First-principles data

crystal; symmetry; system; theory; remark; computed bandgap energy [eV]; observed
pyrite-type ruthenium disulfide; #205; -; r2SCAN+rVV10; -; 0.66; band gap = 1.4 eV (laurite, approximate value)
Re3MoS4Se4; #6; -; DFT (LDA); -; 0.00; -
LuScSi2O7; C2; +5.4% shear strain between [010] and [001]; HSEsol; -; 6.60; -
cubic perovskite barium zirconate; -; started as R3m; HSE06@PBE; -; 4.97; band gap = 5.0 eV (perovskite, powder, optical spectroscopy)
CaAl2HfO6; #44; -; DFT-PBEsol; -; 4.14; -
zinc-blende magnesium selenide; -; -; DFT-PBEsol; -; 2.52; band gap = 4.05 eV (zinc blende, 300 K)
ordered GeS0.25Se0.75; #2; -; rev-vdW-DF2; -; 0.72; GeS0.25Se0.75 (alloy, Pnma): band gap = 1.27 eV (nanostructure, diffuse reflectance)
zinc orthotellurate; #146; -3.6% biaxial strain in the (0001) plane; HSE06@PBE; -; 3.19; -
AgCuO; #67; -1% uniaxial strain along [001]; hybrid DFT (HSE06); doubtful: the step to a band edge, which was taken from another method's bands, may not hold here; 1.58; -
ilmenite-type MnSnO3; R-3; -2.25% biaxial strain in the (0001) plane, other dimensions held; DFT (LDA); doubtful: the gap is so narrow that the bands may be crossed or inverted; 0.13; -
zirconium tetrachloride; #13; +1.5% shear strain between [010] and [001]; DFT (LDA); -; 3.22; -
copper(II) fluoride; #61; +0.5% uniaxial strain along [100]; HSEsol; -; 4.74; -
LaSc; #123; +2% biaxial strain in the (001) plane, other dimensions held; DFT-PBEsol; -; 0.00; -
WZrC2; #166; -; DFT (LDA); -; 0.00; -
tetragonal barium peroxide; #139; +2% uniaxial strain along [100]; GW (G0W0 from PBE); -; 3.83; -
AlB5N6; #156; -1% uniaxial strain along [1-100]; DFT-PBEsol; -; 3.01; -
tetragonal Nb4N3; -; +1.5% biaxial strain in the (110) plane; DFT-PBE; -; 0.00; unstrained NbN0.75 (alloy): band gap = 0 eV (metallic, no gap)
rutile hafnia; -; -1.5% biaxial strain in the (001) plane; DFT (r2SCAN); -; 4.53; unstrained HfO2 (phase not stated): band gap = 5.65 eV (indirect)
ordered MgSe0.25Te0.75; #115; -; DFT-PBEsol; -; 2.11; -
ordered InP0.5Sb0.5; #160; at 2 GPa; DFT-PBEsol; -; 0.00; -
ordered Zr0.5Ti0.5Se2; -; two-dimensional structure, -1.6% biaxial strain in its plane; GFN1-xTB (tight binding); -; 0.00; -
Ba3ZrTi2O9; #99; at 15 GPa; DFT (r2SCAN); -; 2.37; -
TiMo2NbS8; #156; -; DFT (LDA); -; 0.00; -
monoclinic cesium bisulfate; -; -1.5% biaxial strain in the (100) plane; HSE06@PBE; -; 7.24; -